DFT (LDA) run on 1T-titanium ditelluride, 2D slab, 4L finished: density of states within about 0.2 eV of the Fermi energy = 0.470 states/eV per atom
DFT (LDA) run on Mo3WS4Te4 (P3m1), rhenium-for-molybdenum substitution (Re(Mo)) (site 1 of 3), 1 of 9 replaced (remark: doubtful: it includes the strain energy of another functional's geometry) finished: energy of substitution = 1.5 eV
RPBE run on zinc-blende HgSe (F-43m), (110) surface, 8.9 Å film finished: ionization potential (IP) = 5.3 eV [experiment: HgSe (F-43m): ionisation energy = 5.8 eV (photoelectric threshold)]
PET-MAD-S 1.6 (machine-learned potential) run on intermetallic BaSrBi (Imm2) finished: volume per atom = 42 A^3/atom
HSE06@PBE run on ZnO (zinc oxide), (10-10) facet, 5.6 Å slab finished: ionization potential (IP) = 7.4 eV [experiment: ionisation energy = 7.82 eV ((10-10) face)]
MS2 run on hafnium vanadium germanide HfVGe, thin (001)-oriented layer, ~7 Å thick, indexed on the ordered crystal's axes, outermost Ge replaced by As finished: density of states within about 0.2 eV of the Fermi energy = 0.587 states/eV per atom
HSE06@PBE run on InP (indium phosphide), (110) facet, 6.2 Å slab finished: calculated band gap = 1.1 eV [experiment: bulk InP (cubic (-43m), F-43m): band gap = 1.35 eV]
HSE06@PBE run on Mo4SeTe7 (Pm) finished: calculated largest energy gap near the Fermi level = 1.073 eV, calculated HOMO-LUMO gap = 1.073 eV
PBE0 run on AlP (I-4m2), As substituting for P, under -0.8% of biaxial strain in the (001) plane, 1 in 27 finished: calculated largest energy gap near the Fermi level = 3.076 eV, calculated HOMO-LUMO gap = 3.076 eV [experiment: undoped AlP (F-43m): band gap = 2.43 eV]
DFT-r2SCAN run on Ge3Si3N8 (C2) finished: a = 9.356 Å, b-axis lattice constant = 6.633 Å, cell length c = 6.572 Å
DFT-PBE run on ZnMgSSe (P3m1), neutral sulfur-site vacancy (V(S)), 36-atom simulation cell, with respect to the elemental phases finished: E_form = 3.6 eV
DFT-PBE run on Li8SeS3 (Pm-3m) finished: longitudinal acoustic velocity (polycrystalline average) = 6.363 km s⁻¹, v_t (polycrystal) = 3.961 km s⁻¹, θ_D from the mean sound velocity = 514.9 K
DFT-PBEsol run on YF3 (yttrium fluoride) (P-3m1) finished: volume per atom = 14 A^3/atom [experiment: YF3 (Pnma): volume = 11.95 Å³/atom (diffraction)]
DFT-r2SCAN run on SiGeO4 (Cmmm) finished: K_0 = 283 GPa
DFT-r2SCAN run on SC16 gallium arsenide (001), 10.6 Å slab finished: ionization potential (IP) = 5.0 eV [experiment: GaAs (F-43m): ionisation energy = 5.55 eV ((001) face, c(2x8) reconstruction, work function plus Fermi level position)]
DFT-PBEsol run on Ta2VO6 (P42/mnm) (remark: not the ground state) finished: a = 4.763 Å, cell length c = 8.992 Å [experiment: a = 4.667, c = 9.129 Å (diffraction)]
DFT-r2SCAN run on elpasolite cesium sodium yttrium fluoride, sulfur-for-fluorine substitution (S(F)), doped with 8.33% sulfur finished: ⟨d⟩ from the doped site to its 2 NNs = 2.683 Å, change in average atomic volume = 8.613 %
DFT (LDA) run on intermetallic Sc2Al (11-20) (P6_3/mmc), 4.9 Å slab finished: work function φ = 3.5 eV
DFT-r2SCAN run on Zr5C2N3 (100) (C2/m), 14.6 Å slab finished: density of states within about 0.2 eV of the Fermi energy = 0.237 states/eV per atom
DFT-PBEsol run on GaAl3Te2Se2 (C2) finished: ΔH_f = -0.2 eV atom⁻¹
DFT-PBE run on InGaPSb (R3m) finished: volume per atom = 28 A^3/atom
DFT-r2SCAN run on CsCl-type thallium iodide (110), 14.9 Å slab finished: ionization potential (IP) = 5.7 eV [experiment: TlI (Cmcm): ionisation energy = 5.6 eV (p-type)]
TPSS run on Bi5SbSe3Te3 (P3m1), Co substituting for Bi (site 1 of 5), 6.67% Co (remark: doubtful) finished: calculated HOMO-LUMO gap = 0.033 eV
PBE0@PBE run on Ga3P2As (010) (Cm), 17.5 Å slab finished: calculated E_g (direct) = 2.748 eV
DFT (LDA) run on nickel cobalt silicide NiCoSi4 (R-3m), copper-for-nickel substitution (Cu(Ni)), 1 of 4 replaced (remark: doubtful: it includes the strain energy of another functional's geometry) finished: energy of substitution = 1.9 eV
DFT-r2SCAN run on calcite-type GaBO3 (R-3c), Ge substituting for B, 1 in 8 (remark: doubtful) finished: highest spin moment of any atom = 0.131 μB
DFT (LDA) run on TiSi5C6 (P3m1), neutral silicon on the carbon site (Si(C)) (site 4 of 6), 48-atom simulation cell, with respect to the elemental phases (remark: doubtful: it includes the strain energy of another functional's geometry) finished: E_form = 3.5 eV
PW91 run on Hf2CN (R-3m) finished: density of states within about 0.4 eV of the Fermi energy = 0.230 states/eV per atom
DFT-PBE run on ZrHfLaNaO6 (I-4) (remark: doubtful: the cell and its end members may not have kept one structure) finished: alloy formation enthalpy from the I-42m parent compounds NaLaZr2O6 and NaLaHf2O6 = 0.218 meV/atom
DFT-PBE run on Pb2SeTe (11-20) (R-3m), 4.5 Å slab finished: mean nearest-neighbor separation = 2.911 Å, extent of the slab's atomic coordinates along the surface normal = 2.447 Å, shortest nearest-neighbor distance = 2.860 Å
vdW-DF run on intermetallic LaSn2Pb (P4/mmm) (remark: doubtful: it includes the strain energy of another functional's geometry) finished: ΔH_f = -0.4 eV atom⁻¹
HSE06@PBE run on SnS (Pnma), (010) surface, 4.0 Å film finished: calculated band gap = 1.8 eV [experiment: bulk SnS (Pnma): band gap = 1.07 eV]